NaErSe2 (R-3m): theory against experiment

### Lattice constant c
| source | value | notes |
|---|---|---|
| lab | 20.8 Å | α-NaFeO2 type, hexagonal axes |
| lab | 20.798 Å | 300 K, powder X-ray diffraction |
| PBEsol | 20.45 Å | calculated |

### Lattice constant a
| source | value | notes |
|---|---|---|
| lab | 4.091 Å | NaFeO2 type |
| lab | 4.088 Å | 300 K, powder X-ray diffraction |
| PBEsol | 4.092 Å | calculated |